monoclinic Al6PtNiRh4 (C2/m) / DFT-HSE06 / density of states within about 0.4 eV of the Fermi level 0.217 states/eV per atom / shear modulus (Hill average) 96.61 GPa / Young's modulus (Hill average) 250.4 GPa / Poisson's ratio (Hill average) 0.296 / longitudinal speed of sound in a polycrystal 6.192 km/s / transverse speed of sound in a polycrystal 3.332 km/s
rhombohedral Al4AgGdGe2 (R-3m) / DFT-PBEsol / volume 19.7 Å³ per atom
tetragonal ordered Ga0.8Al0.2P (I-4m2), at a pressure of 3 GPa / DFT-r2SCAN (remark: doubtful) / refractive index at 193 nm 1.722
orthorhombic ordered Ga0.5Al0.5As (Pmm2) / DFT-r2SCAN / calculated band gap 1.56 eV
cubic ZrC12 (Fm-3m) / TM / energy of formation 2.10 eV per atom
hexagonal MnTi6Sb2 (P-62m) / PBEsol+DMFT / largest lasting moment of a d shell in the paramagnet 0.340 μB / largest instantaneous moment of a d shell 1.979 μB / mass enhancement of the quasiparticles 1.269
tetragonal NiPd2Ta (I4/mmm) / EAM (force field) (remark: doubtful: it relaxed to a cell whose proportions differ from the given one's by over 8%) / lowest optical phonon at the zone centre (negative if imaginary) 108.5 cm⁻¹
triclinic PbSnCd2PAs3 (P1) / PET-OMat-S (machine-learned potential) / volume 29.5 Å³ per atom
ZnTl3AsSe4 (P1) / PET-MAD-S 1.6+D3(BJ) (machine-learned potential) (remark: without LO-TO splitting) / top optical phonon 224 cm⁻¹
monoclinic BiCuBaS3 (P21/m), +1.5% [010] uniaxial strain, lateral dimensions fixed / r2SCAN+D3(BJ) / calculated smallest direct gap 1.059 eV
rhombohedral NiFe3Ta2 (R-3m), parallel spin alignment / DFT (LDA) / density of states within about 0.2 eV of the Fermi level 0.985 states/eV per atom / spin polarisation near the Fermi level 20.33 % / largest spin moment on one atom 1.085 μB
tetragonal Cu2RhFe (P4/mmm) / TPSS / net moment 0.96 μB per atom
rhombohedral CoLu (R-3m) / DFT-PBEsol / lowest optical phonon at the zone centre (negative if imaginary) 156.8 cm⁻¹
monoclinic Pb6SSeTe4 (Cm) / MACE-MPA-0 (machine-learned potential) / shear modulus (Hill average) 17.67 GPa / Young's modulus (Hill average) 45.41 GPa / Poisson's ratio (Hill average) 0.285 / longitudinal speed of sound in a polycrystal 2.750 km/s / transverse speed of sound in a polycrystal 1.509 km/s / elastic Debye temperature 155.8 K
trigonal NbHfS4 (P-3m1) / r2SCAN+rVV10 / energy of formation -1.54 eV per atom
Pd4S (P-421c) / DFT-PBEsol / volume 14.4 Å³ per atom
tetragonal MnV5Si2 (P-4m2), uniaxial strain ∥ [001]: +0.75% / DFT-r2SCAN / lattice constant a 4.607 Å / lattice constant c 4.669 Å / density 6.130 g/cm³ / mean distance to the nearest neighbour 2.377 Å / shortest distance from Mn to its first shell of neighbours 2.334 Å / longest distance from Mn to its first shell of neighbours 2.828 Å
orthorhombic Ge3Pb5 (Fmm2) / PET-MAD-S 1.6 (machine-learned potential) / lowest optical phonon at the zone centre (negative if imaginary) 28.19 cm⁻¹
Au3InBi (P3m1), +3% biaxial strain in the (0001) plane / DFT-r2SCAN / volume 23.7 Å³ per atom
InNbO4 (P21212) / DFT-HSE06 / calculated band gap 3.82 eV
tetragonal ZnPt3V2 (P4/mmm), +0.8% equibiaxial strain in (110) / DFT-r2SCAN / density of states within about 0.2 eV of the Fermi level 0.559 states/eV per atom / energy relative to the unstrained cell 1.729 meV/atom / mean in-plane stress, positive in tension 2.381 GPa
Cu3Ag (Pmmn) / MACE-MPA-0 (machine-learned potential) / bulk modulus 114 GPa
tetragonal GaCu8 (I4/mmm) / DFT-PBEsol / density of states within about 0.2 eV of the Fermi level 0.328 states/eV per atom / shear modulus (Hill average) 52.80 GPa / Young's modulus (Hill average) 142.8 GPa / elastic constant C11 257.6 GPa / elastic constant C12 84.42 GPa / elastic constant C13 142.4 GPa
rhombohedral Tl3SeO3F3 (R3), constrained to the Tl3TeO3F3 lattice / DFT-r2SCAN / mean distance to the nearest neighbour 2.129 Å / mean distance from the Se site to its 6 nearest neighbours 1.837 Å
rhombohedral PtFe3Sb12 (R-3) / DFT-PBE / lattice constant a 13.07 Å / lattice constant c 7.994 Å
monoclinic Si2GeC3 (Cm), +1.6% equibiaxial strain in (100) / PET-MAD-S 1.6 (machine-learned potential) / volume 11.2 Å³ per atom
trigonal ordered CdS0.5Se0.25Te0.25 (P3m1), uniaxial strain ∥ [0001]: -1% / DFT-PBEsol / lattice constant a 4.286 Å / lattice constant c 13.84 Å / density 5.433 g/cm³ / mean distance to the nearest neighbour 2.576 Å / shortest distance from Cd to its first shell of neighbours 2.520 Å / longest distance from Cd to its first shell of neighbours 2.800 Å
Co (Pm-3n) / DFT-PBEsol / volume 10.6 Å³ per atom [experiment: Co (Fm-3m): volume 11.17 Å³/atom (diffraction)]
tetragonal HfCaN2 (P4/nmm) / vdW-DF-cx / energy of formation -1.82 eV per atom
Nb3Ag (Pm-3n) / DFT-PBEsol / bulk modulus 181 GPa
SrCuF4 (Cmcm) / DFT-r2SCAN / volume 13.5 Å³ per atom [experiment: SrCuF4 (I4/mcm): volume 14.16 Å³/atom (diffraction)]
RuPd3Ni2Si3 (Amm2) / DFT-HSE06 / calculated band gap 0.00 eV